DFT (r2SCAN) run on LiMgNi4Ge2 (P4/mmm) finished: atomic volume = 11.8 Å³ per atom
DFT (PBE) run on CrSbS8 (P1) finished: atomic volume = 32.7 Å³ per atom
r2SCAN+rVV10 run on Y3CrO4Se2 (P-3m1) (remark: the magnetic order is undecided) finished: maximum local magnetic moment = 2.97 Bohr magnetons, saturation magnetisation μ_0M_s = 0.21 T, energy gain of the FM state over the most stable alternative spin configuration = 0.0 meV per magnetic atom
r2SCAN+U run on MgFe3B8O16 (C2) finished: mass per unit volume = 3.93 g/cc, decomposition energy (negative if stable) = 31 meV/atom
HSE06 under pressure (with r2SCAN's cells and pressures) run on Li3LuO3 (lithium lutetium oxide) (Pm-3m) finished: HSE06 volume deformation potential of the minimum direct band gap = 0.50 eV
hybrid DFT (HSE06) run on CsLaCd2S4 (cesium lanthanum cadmium sulfide) (R-3m) finished: theoretical bandgap = 2.85 eV
r2SCAN+D3 run on magnesium dihydroxide (Pmn2_1) finished: mass per unit volume = 2.57 g/cc, decomposition energy (negative if stable) = 54 meV/atom; vs observed: Mg(OH)2 (P-3m1): density = 2.4 g/cm³ (293 K)
r2SCAN+rVV10 run on K2NaSb (P42/mmc) finished: magnetization M = 0.00 μB per atom
DFT (r2SCAN) run on TiNi (I4/mmm) finished: atomic volume = 13.4 Å³ per atom; vs observed: TiNi (P21/m): volume = 13.70 Å³/atom (diffraction)
r2SCAN+U run on VAsO4 (Cmcm) finished: formation energy from the elements = -1.92 eV atom⁻¹
DFT (r2SCAN) run on WMoB2 (Amm2) finished: formation energy from the elements = -0.45 eV atom⁻¹
DFT (r2SCAN) run on vaterite lutetium orthoborate (C2/c) finished: mass per unit volume = 7.44 g/cc, decomposition energy (negative if stable) = -42 meV/atom, cohesive energy = 7.14 eV atom⁻¹; vs observed: LuBO3 (phase not stated): density = 6.9 g/cm³
r2SCAN+U run on chromium orthovanadate (Cc) finished: mass per unit volume = 4.61 g/cc, decomposition energy (negative if stable) = 41 meV/atom
r2SCAN+rVV10 run on KLi2Br3 (potassium lithium bromide) (P-4m2) finished: magnetization M = 0.00 μB per atom
r2SCANh run on cadmium thiogermanate (Cc) finished: formation energy from the elements = -0.73 eV atom⁻¹
r2SCAN+rVV10 run on KTaF6 (P42/mcm) finished: atomic volume = 16.2 Å³ per atom
anisotropic Eliashberg theory in PBEsol run on alpha-ThSi2-type lanthanum disilicide (I4_1/amd) finished: superconducting critical temperature T_c (anisotropic Migdal–Eliashberg) = 2.2 K; vs observed: superconducting temperature = 2.3 K (tetragonal)
r2SCAN+D4 run on (S2F3)(As2F11) (P1) finished: theoretical bandgap = 3.79 eV
DFT (r2SCAN) run on Ba2LaCu2TaO8 (P4/mmm) finished: mass per unit volume = 7.41 g/cc, cohesive energy = 5.97 eV atom⁻¹
r2SCAN+rVV10 run on RbTlSe2 (rubidium thallium selenide) (I-42d) finished: atomic volume = 34.1 Å³ per atom
DFT (r2SCAN) run on LaAl2Ge2 (P-3m1) finished: G = 39 GPa, Young's modulus = 99 GPa
hybrid DFT (HSE06) run on CaCdS2 (calcium cadmium sulfide) (R-3m) finished: theoretical bandgap = 3.45 eV
DFT (r2SCAN) run on NiNbS2 (nickel niobium sulfide) (P6_3mc) finished: G = 75 GPa, Young's modulus = 191 GPa
r2SCAN+U run on Cs2Co2O5 (cesium cobalt oxide) (Cmc2_1) finished: theoretical bandgap = 1.68 eV